Calculated properties

SiO2 (space group P6_222, hexagonal), uniaxial strain ε = -0.8% along [0001] | LDA (remark: doubtful) | hole effective mass mh* harmonically averaged over directions 2.361 m_e
rubidium gold fluoride (RbAuF6) (space group R-3, rhombohedral), -0.5% equibiaxial strain in (0001) | PBEsol | theoretical Eg 2.2 eV
GeI3 (space group R-3, rhombohedral), -3% equibiaxial strain in (10-10) | PBEsol+D3 | energy difference ΔE with respect to the unstrained lattice 6.422 meV/atom | mean in-plane stress (negative in compression) -0.948 GPa
B20 PtAl (space group P213) | HSE06 | volume 14 Å3/atom
MgGeO3 (space group P21/m) | HSE06+D3 | theoretical Eg 5.2 eV; vs measured: MgGeO3 (Pbca): optical gap = 5.68 eV (polycrystal, 295 K, diffuse reflectance)
RbLiMoO4 (space group P31c), -0.5% biaxial strain in the (0001) plane | PBEsol | volume 18 Å3/atom
silver cobalt iridium telluride (Ag4Co3IrTe8) (space group R-3m, rhombohedral), -2% equibiaxial strain in (0001) | r²SCAN | lattice strain Δd/d0 of the (0001) planes 0.933 %
iron indium nitride (Fe2InN) (space group P6_3/mmc, hexagonal) | WC | net spin moment 0.4 μB per atom